scheelite-type LuAsO₄ was studied in optB86b-vdW, where its computed band gap equals 3.42 eV. Within HSE06, SrTiN₂ (P4/nmm, no. 129) is found to have a computed band gap of 1.90 eV. Experimentally, SrTiN2 (P4/nmm) has a band gap of 1.63 eV (polycrystal, optical absorption edge). BaSr₅Ga₆ (Cm, no. 8) was studied in PBEsol, where its computed band gap equals 0.00 eV. YLuV2O8 (I-4m2) was studied in HISS, where its computed band gap equals 5.39 eV.